{"compound": "ZrPtSn2S8", "space_group": "No. 12", "method": "HSE", "theoretical smallest direct gap [eV]": 1.637}
{"compound": "demicheleite-(Br) (BiSBr)", "system": "+2.4% (010) biaxial strain", "method": "HSE06@PBE", "theoretical smallest direct gap [eV]": 2.877, "measured": "BiSBr (Pnma): smallest direct gap 2.03 eV (film, photothermal deflection spectroscopy)"}